Calculated properties

Experimentally, GaP (F-43m) has an electronic permittivity of 9.11 (zincblende, 300 K, derived from refractive index data). We ran r2SCAN+D3 on zincblende GaP (F-43m, No. 216) and found that its high-frequency dielectric constant ε_∞ is 9.30.

When VAgRb2S4 (Fddd) is measured, a = 5.82, b = 13.359, c = 23.184 Å (diffraction, on the paper's own axes). We ran MS2 on VAgRb2S4 (Fddd, No. 70) and found that its lattice parameter a is 5.774 angstrom, its b is 13.501 angstrom and its lattice constant c is 23.307 angstrom.

In the lab, PbS (Fm-3m) shows a formation enthalpy of -100.4 kJ/mol (298 K). When galena (PbS) is calculated with r2SCAN, corrected for spin-orbit coupling, the ΔE_f is -0.54 eV per atom.

In the lab, AlTa2C (P63/mmc) shows a bulk modulus of 251 GPa (by compression in a diamond-anvil cell). When AlTa2C MAX phase (P6_3/mmc, No. 194) is calculated with revPBE, the compression modulus is 190 GPa.

When Mn2BaAs2 (I4/mmm) is measured, the band gap is 0.86 eV (single crystal, infrared transmission). We ran r2SCAN+D3 on Mn2BaAs2 (I4/mmm, No. 139) and found that its calculated band gap E_g is 0.53 eV.

We ran r2SCANh on geikielite (MgTiO3) (R-3) and found that its high-frequency dielectric constant ε_∞ is 4.15.

In experiments on PtMn (P4/mmm), a = 2.726, c = 3.712 Å (diffraction). When L10 PtMn is calculated with vdW-DF2, the lattice parameter a is 2.912 angstrom and the lattice constant c is 3.774 angstrom.

Measurements on CdMg3 (P63/mmc) find a = 6.26, c = 5.07 Å (DO19). We ran HSEsol on D019 CdMg3 and found that its lattice parameter a is 6.231 angstrom and its lattice constant c is 5.072 angstrom.